Computed values

As measured, CrN (Fm-3m) has a volume of 8.92 Å³/atom (diffraction). At the PBE level, rock-salt CrN (space group Fm-3m) (remark: not the ground state; doubtful) shows a mean atomic volume of 9.0 A^3/atom.

At the PET-OMat-S+D3(BJ) (machine-learned potential) level, Nb3Al3N8 (space group Pm) shows a B0 of 135 GPa.

According to LDA, Mg7SeTe6 (space group R-3m) has a formation energy per atom of -0.85 eV/atom.

According to WC, InAuO2 (space group R-3m) has a density of states N(E) averaged over approximately EF ± 0.2 eV of 0.178 states/eV per atom and an average Fermi velocity of 1.871 10⁵ m/s.

At the HSE06 level, AlScY2N4 (space group R-3m) (biaxially strained by +1% in the (10-10) plane) shows a calculated minimum vertical band gap of 2.385 eV.

According to PBEsol, BaMnSn2 (space group I4/mmm) has a density of states N(E) averaged over approximately EF ± 0.2 eV of 0.828 states/eV per atom and a maximum local spin moment of 3.341 μB.

At the PBEsol level, ordered In0.5Al0.5P (space group Pmn21) (remark: doubtful) shows a conduction-band effective mass of 0.21 m0.

According to PW91, VTiCN (space group R3m) has a mean atomic volume of 9.4 A^3/atom.

At the PBEsol level, RuPdPt2Ge2Si2 (space group Pm) shows a ρ of 11.02 g/cc, a mean NN distance of 2.427 Å, a lattice parameter a of 5.532 Å, a unit-cell edge length b of 3.528 Å, a c of 6.168 Å and a lattice angle β of the conventional cell of 90.27 °.

According to PBE, Cd2Mg2Se3Te (space group P3m1) (biaxially strained by +2.4% in the (0001) plane) has a calculated minimum vertical band gap of 0.971 eV.

At the SevenNet-0 (machine-learned potential) level, RuPdGeSi (space group Pmn21) shows a B0 of 150 GPa.

At the PBE level, Ni3Y2LuSb3 (space group P3m1) ([11-20] axis strained uniaxially by +1%) shows a mean atomic volume of 21.2 A^3/atom.

Experimentally, Co2CuS4 (Fd-3m) has a volume of 15.14 Å³/atom (diffraction). At the MACE-MPA-0 (machine-learned potential) level, spinel Co2CuS4 shows a mean atomic volume of 15.3 A^3/atom.

At the PBE level, AlGaN2O8 (space group C2) (biaxially strained by -1.6% in the (001) plane) shows an energy relative to the unstrained structure of 1.832 meV/atom and a mean in-plane stress (negative in compression) of -1.279 GPa.

According to rev-vdW-DF2, ordered Mo0.5W0.5Te2 (space group C2/m) ([010] axis strained uniaxially by +1.2%) has a maximum first-shell bond length around tungsten of 2.742 Å and an average lateral strain of -0.248 %.

As measured, InCuSe2 (I-42d) has a volume of 24.26 Å³/atom (diffraction). At the PBE level, α-InCuSe2 shows a mean atomic volume of 25.3 A^3/atom.